tetragonal NiCo₃Al₄ [P4/mmm] by DFT-PBEsol => volume per atom 11.4 Å3/atom
orthorhombic Mn₅Ru [Amm2] by DFT-HSE06 (remark: doubtful: it relaxed to a cell whose proportions differ from the given one's by over 8%) => volume per atom 10.8 Å3/atom
tetragonal Li₂CdSiTe₄ [I4̄2m] by DFT-HSE06 => volume per atom 30.5 Å3/atom
W2Ru5Pt [Amm2] by DFT-PBEsol => volume per atom 14.0 Å3/atom
monoclinic Sr₃Al₂In₄ [C2/m] by PET-OMAD-S (machine-learned potential) => volume per atom 28.1 Å3/atom
trigonal Hg₂Mg₂SeTe₃ [P3m1] by DFT-PBEsol => volume per atom 32.6 Å3/atom
tetragonal TaMnPd₆ [P4/mmm], 15 GPa by DFT-PBEsol => volume per atom 13.8 Å3/atom
tetragonal WFe₄ [I4/m] by DFT-r2SCAN (remark: doubtful) => volume per atom 11.2 Å3/atom
InGa6P7 [I-4m2], -1% biaxial strain in the (110) plane by DFT-PBEsol => volume per atom 20.6 Å3/atom
TiW6Al [R-3m] by r²SCAN+SOC => volume per atom 15.7 Å3/atom
rhombohedral MgCo₂BiO₆ [R3], 12 GPa by DFT-r2SCAN => volume per atom 9.5 Å3/atom
orthorhombic W₂TiMoS₈ [Pmm2] by rev-vdW-DF2 => volume per atom 18.2 Å3/atom
orthorhombic IrTeBr [Pmmn] by rVV10 => volume per atom 26.4 Å3/atom
CdHg5SSe5 [P3m1] by DFT-HSE06 => volume per atom 28.9 Å3/atom
Li9BiSb2 [Immm], +0.75% biaxial strain in the (001) plane by DFT-HSE06 => volume per atom 17.9 Å3/atom
hexagonal Ti₂Sn [P6₃/mmc], -2.4% isotropic strain within the (101̄0) plane by r²SCAN+SOC => volume per atom 17.6 Å3/atom; vs observed: unstrained Ti2Sn (P63/mmc): volume = 17.81 Å³/atom (diffraction)
cubic Na₄Mn₃ZnF₁₂ [Im3̄m] by PBE+U => volume per atom 14.4 Å3/atom
orthorhombic Ba₂SrCaP₂O [Cmme] by DFT-PBEsol => volume per atom 26.2 Å3/atom
AsS [Fm-3m] by rev-vdW-DF2 => volume per atom 19.2 Å3/atom; vs observed: AsS (P21/c): volume = 24.96 Å³/atom (293 K, diffraction)
monoclinic CaSeO₃ [P2₁/c], -0.75% isotropic strain within the (010) plane by DFT-PBEsol => volume per atom 13.9 Å3/atom
tetragonal HfFeIr₂Co₂Al₂ [P4̄m2] by DFT-PBEsol => volume per atom 13.4 Å3/atom
orthorhombic Ba₂HfOS₃ [Immm], -1% isotropic strain within the (001) plane by DFT-HSE06 => volume per atom 23.6 Å3/atom
CClF3 [Cmc21], at 4 GPa by HSE06+D3 => volume per atom 13.0 Å3/atom
Ba2Cr4As4N [Pmmm], spins ferromagnetic by DFT-r2SCAN => volume per atom 20.8 Å3/atom